Compound & Symmetry & Case & Functional & Remark & Result & measured \\
\hline
TiCoSi & P-62m & Ag substituting for Ti, 1 in 9 & LDA & doubtful: the average over energy may be far from the value at the Fermi level itself, and can even change the other way & density of states within about 0.4 eV of the Fermi energy 0.745 states/eV per atom & - \\
Cd₂ZnSeTe₂ & P3m1, trigonal & Sb incorporated on the Se sublattice (Sb_Se) (next to 3 Cd and 1 Zn), substitution level 1/6 & SCAN0 & doubtful: a missing or small moment may come from starting with too little spin, or none & net spin magnetisation per cell 0.000 μ_B; largest on-site spin moment 0.002 μ_B & - \\
Fr₂TlAlF₆(1 1 0) slab & Fm3̄m, cubic & 12.9 Å thick & HISS & - & calculated lowest direct bandgap 6.288 eV & - \\
CrRuIrGa(1 1 0) slab & F4̄3m, cubic & 6.3 Å thick & PBEsol & not the ground state & work function 4.80 eV & - \\
AgCuAsO₄ & I4̄, tetragonal & Pb incorporated on the Ag sublattice (Pb_Ag), substitution level 1/4 & mBEEF & - & net spin magnetisation per cell 3 μ_B; largest on-site spin moment 0.570 μ_B & - \\
Zr₆NO & R3̄, rhombohedral & neutral N vacancy defect (Vac_N), supercell of 32 atoms & r2SCAN+rVV10 & - & density of states within about 0.4 eV of the Fermi energy 0.625 states/eV per atom & - \\
Zr₂VCo₃ & R3̄m, rhombohedral & - & HSE06 & - & average volume per atom 13.9 Å³ per atom & - \\
Ba₂LuWO₆ & Fm3̄m, cubic & Sr incorporated on the Lu sublattice (Sr_Lu), substitution level 1/4 & r2SCAN & - & ΔE_sub 1.88 eV & - \\
Sn₂HfF₈ & - & neutral F vacancy defect (Vac_F) (site 3 of 3) in a sheet, supercell of 33 atoms & r2SCAN+D3(BJ) & - & net spin magnetisation per cell 1 μ_B; largest on-site spin moment 0.117 μ_B & - \\
TaNi₄Cu & F4̄3m, cubic & Pd incorporated on the Ni sublattice (Pd_Ni), substitution level 1/16 & AM05 & - & density of states within about 0.4 eV of the Fermi energy 0.714 states/eV per atom & - \\
Ba₂Sr₂P₂O(1 0 0) slab & I4/mmm, tetragonal & 9.6 Å thick & r2SCAN & - & ⟨d_NN⟩ 2.777 Å; separation of the film's two opposite outermost atomic planes 8.326 Å; smallest interatomic separation 2.432 Å & - \\
L10 NiPt & P4/mmm & Nb substituting for Ni, 1 in 16 & HSE06 & doubtful: it includes the strain energy of another functional's geometry & ΔE_sub -1.65 eV & - \\
W2Co3Pt4 & C2/m & (110) surface, 10.3 Å film & vdW-DF2 & - & density of states within about 0.2 eV of the Fermi energy 1.006 states/eV per atom; spin polarization around the Fermi energy -24.57 %; largest on-site spin moment 1.212 μ_B & - \\
Zr4NiGe & I422 & neutral Ge vacancy, 24-atom cell, from the pure elements & PET-OMat-S (machine-learned potential) & - & formation energy 3.08 eV & - \\
Cs₂PtBi₂ & Cmcm, orthorhombic & - & HSE06 & - & E_f -0.48 eV atom⁻¹ & - \\
MgB7 & C2/m & Pb substituting for B (site 2 of 5), 1 in 56 & rMGGAC & - & calculated maximum bandgap in the neighbourhood of the Fermi energy 1.415 eV; calculated E_gap (HOMO-LUMO) 0.000 eV & undoped MgB7 (Imma): band gap = 1.9 eV (single crystal, UV-vis spectroscopy) \\